DFT results

According to WC, tetragonal SrFeO₂ [No. 123] (spin-paired calculation) has a volume per atom of 13 Å^3/atom. Experiment gives SrFeO2 (P4/mmm) a volume of 13.84 Å³/atom (diffraction).
At the PET-OMat-S (machine-learned potential) level, rhombohedral IrAuZn₂Ge₂ [No. 160] shows a bulk modulus of 95 GPa.